YNb3O9 (11-1) in P21/m by r²SCAN → surface energy 1.03 J/m²
TaNbMo in Fmm2 by r²SCAN+rVV10 → formation energy -0.07 eV per atom
Gd3GaO6 in Cmc21 by r²SCAN → volume 13.9 Å³ per atom [expt.: volume 13.90 Å³/atom (293 K, diffraction)]
aluminium monosulfide (AlS) in R3m, (11-20) surface plane by r²SCAN → surface energy 0.87 J/m²
HfTa3N6 (10-1) in P21/m by r²SCAN → surface energy 1.47 J/m²
SrV4O10 in P-1 by r²SCAN+U (remark: without LO-TO splitting) → highest zone-center phonon frequency 1029 cm⁻¹
La2Cu2In in P4/mbm by r²SCAN, for the best-conducting or the mean polarisation (remark: above a zero of ε1 at 1.83 eV that is too damped to count) → energy of the lowest plasmon for the best-conducting or the mean polarisation 11.94 eV
Mg3Ga in Pm-3m by r²SCAN → density 2.95 g/cm³, energy above competing phases 45 meV/atom, cohesive energy 2.07 eV/atom, states at Fermi level 0.37 per eV per atom
Cu2ZnGeTeS3 in P1, temperature: 900, bands: hse06, carriers: electrons, doping: 19 by phonons at Γ and the response to a field (r²SCAN+rVV10) → static permittivity, as AMSET was given it 12.0, polar phonon's effective energy 35 meV
MgGaF5 in P1 by r²SCAN0 → net magnetic moment 0.00 μB per atom
Ti8O13 in P-1 by r²SCAN+U+rVV10 → formation energy -3.20 eV per atom
Sc4C3 in I-43d by r²SCAN → shear modulus 70 GPa, Young's modulus 176 GPa
Sc7Al3 (101) in Immm by r²SCAN → work function 3.37 eV
SrMg2Bi2 in P-3m1, temperature: 300 by HSE → lattice thermal conductivity along c at 300 K by the Boltzmann equation in HSE06 4.53 W/(m K)
Sc4Rh7As6 in Im-3m by r²SCAN → density 8.31 g/cm³, energy above competing phases -21 meV/atom, cohesive energy 5.23 eV/atom, states at Fermi level 0.40 per eV per atom
C15 LaMg2 by r²SCAN → volume 28.3 Å³ per atom [expt.: volume 28.49 Å³/atom (295 K, diffraction)]
wurtzite ZnS in P63mc, (21-30) surface by r²SCAN → surface energy 0.51 J/m²
gray As in R-3m by r²SCAN → field gradient Vzz at As -6.42 10²¹ V/m², asymmetry η of the gradient at As 0.00, quadrupole resonance frequency of ⁷⁵As 24.1 MHz, quadrupole coupling of ⁷⁵As 48.3 MHz
Co2GaAl in P4/mmm by r²SCAN+DMFT at 600 K with a fixed double counting (remark: with mostly assumed scattering) → paramagnet's electronic thermal conductivity at 600 K by DMFT 36.1 W/(m K)
ordered In0.25Ga0.75Se in P63mc by AMSET (on r²SCAN's bands) → mobility of electrons in the photodiode 589.9 cm²/(V s), mobility of holes in the photodiode 90.2 cm²/(V s)
copper(II) metavanadate (CuV2O6) in P-1 by HSE → formation energy -2.03 eV per atom
delafossite copper(I) gallium oxide in R-3m by r²SCAN → lattice thermal conductivity in its best direction at 300 K by the Boltzmann equation in r2SCAN 42.98 W/(m K)
potassium beryllium phosphate (KBePO4) in Pna21 by at 0 K, r²SCAN → largest clamped Pockels coefficient r 0.85 pm/V, largest clamped n³r over the permittivity along the field 0.46 pm/V, clamped n³r in the best direction 3.17 pm/V
La3BiTe2 in P-3m1 by r²SCAN → calculated band gap 0.00 eV